DFT results

W2Al (I4/mmm) was studied in DFT-r2SCAN, where its net moment equals 0.00 μB per atom.

the Cd31RuSe32(-111) surface (P1) was studied in DFT-r2SCAN, where its surface energy equals 0.45 J/m².

Within DFT-r2SCAN, the (10-1) surface of Gd2Si2O7 (P21/c) is found to have an adsorption energy of H2O on a metal or metalloid ion of -1.15 eV, an adsorption energy of NH3 on a metal or metalloid ion of -1.22 eV and an adsorption energy of H2O on a metal or metalloid ion less that of NH3 of 0.06 eV.

Within r2SCAN+U, at the ground state's structure, La3Al5O12 garnet is found to have an estimated depth of Ce³⁺'s 5d level below the conduction band of 0.24 eV.

Sc4NiTe (P21/m) was studied in DFT-r2SCAN, where its bulk modulus equals 78 GPa.

ScTeSe4 (C2/m) was studied in optB86b-vdW, where its exfoliation energy equals 25.2 meV/Å².

Within an optimally tuned hybrid (PBE-based), InAlTe3 (Cc) is found to have a tuned share of exact exchange at short range of 33.9 % and a spread of the Wannier function that it's tuned on of 2.99 Å².

Within DFT-r2SCAN, Ti3Se4 (C2/m) is found to have a bulk modulus of 68 GPa.

The (001) surface of AgIn3As2S2 (P-4m2) was studied in r2SCAN+rVV10, where its ionization potential equals 5.92 eV.

A Vac_Te (q = 0) center in Bi3InTe6 (Cm) was studied in r2SCAN+rVV10, where its change of the net moment by a vacancy equals 0.00 μB.

Within G0W0 with spin-orbit coupling, K2(SeH)Br (P21/m) is found to have a theoretical band gap of 5.62 eV.

HfTiN2 (R-3m) was studied in DFT-r2SCAN, where its elongation of the equilibrium shape equals 1, its flatness of the equilibrium shape equals 1.01, its share of the equilibrium shape on its main form of face equals 100 %, its mean surface energy of the equilibrium shape equals 1.557 J/m², its formation energy of a 5 nm particle equals -1.736 eV per atom and its sphericity of the equilibrium shape equals 0.81.

Cu2ZnGeSe2S2 (Pmn21) was studied in DFT-r2SCAN, where its theoretical band gap equals 0.60 eV. As measured, Cu2ZnGeSe2S2 (alloy, I-4) has a band gap of 1.69 eV (film, external quantum efficiency edge).

Within r2SCAN+rVV10, InGe2Sb (I-42d) is found to have a shear modulus of 30 GPa and a Young's modulus of 77 GPa.

MgHfIr2 (Fm-3m) was studied in DFT-r2SCAN, where its density equals 15.31 g/cm³, its energy above competing phases equals -88 meV/atom, its cohesive energy equals 6.51 eV/atom and its states at Fermi level equals 0.05 per eV per atom.

Sr2CaP2 (Cmc21) was studied in DFT-r2SCAN, where its density equals 3.06 g/cm³, its energy above competing phases equals 21 meV/atom and its cohesive energy equals 3.78 eV/atom.

The (101) surface of Y12Bi3SbO28 (C2/m) was studied in DFT-r2SCAN, where its surface energy equals 0.94 J/m².

Within DFT-r2SCAN, the MgBeTe2(102) surface (I-42d) (remark: on (102), next to Be and Te) is found to have a barrier to splitting adsorbed H2 in r2SCAN of 1.31 eV, a barrier to splitting gaseous H2 in r2SCAN of 1.199 eV, an energy of H2's fragments side by side in r2SCAN of 1.18 eV and a transition-state energy for splitting H2 in r2SCAN of 1.20 eV.

Ca7CrV8O16 (P1) was studied in DFT-HSE06, where its theoretical band gap equals 2.81 eV.

the Th5Ge3(0001) surface (P63/mcm) was studied in r2SCAN+rVV10, where its surface energy equals 1.42 J/m².

A neutral O vacancy in Ba2NpNbO6 (C2/m) (O-rich) was studied in DFT-r2SCAN, where its defect formation energy equals 6.39 eV.

Within r2SCANh, Bi8MnIr7O32 (P1) (remark: the magnetic order is undecided) is found to have a net moment of 0.02 μB per atom.

Within DFT-r2SCAN, the Ba2BiF2(103) surface (I4/mmm) is found to have a work function of 3.06 eV.

Fe3In (Pm-3m) was studied in DFT-r2SCAN, where its largest atomic moment equals 2.77 μB, its magnetisation equals 1.62 T, its size of the spin polarisation at Fermi level equals 37 % and its lead of parallel spins over the best other order equals 129 meV per magnetic atom.

Within DFT-r2SCAN, Y3CoO6 (Cmc21) is found to have a density of 5.29 g/cm³, an energy above competing phases of 46 meV/atom and a cohesive energy of 6.61 eV/atom.

CrB-type ZrNi was studied in the RPA on formation and cohesion (on r2SCAN's orbitals) (remark: from hcp Zr), where its formation energy by the RPA equals -0.44 eV per atom. When it is measured, the formation enthalpy is -101 kJ/mol (298 K, direct synthesis calorimetry).

Within DFT-r2SCAN, Nd5Ir2O12 (C2/m) is found to have a bulk modulus of 153 GPa.

Within DFT-r2SCAN, Gd5Pt2Sb (I4/mcm) is found to have a volume of 26.6 Å³ per atom.

Within HSE06, as a correction to r2SCAN+rVV10, the cubic BaSnO3(100) surface (Pm-3m) (atoms: as cut) (remark: from the mean of two faces 2.7 eV apart) is found to have an ionisation energy by HSE06 of 5.37 eV and an electron affinity by HSE06 of 2.73 eV. As measured, BaSnO3 (Pm-3m) has an ionisation energy of 7.01 eV and an electron affinity of 3.91 eV.

Within DFT-r2SCAN, GdCu2Zn (P63/mmc) is found to have an energy of formation of -0.24 eV per atom.

the Ce2Mn3Cu9As7(20-21) surface (P-6) was studied in RPBE, where its adsorption energy of H by RPBE equals -0.57 eV, its adsorption energy of S by RPBE equals -2.05 eV and its adsorption energy of H less that of S by RPBE equals 1.48 eV.

Within DFT-r2SCAN, Sc5GeS4 (I4/m) is found to have a volume of 18.4 Å³ per atom.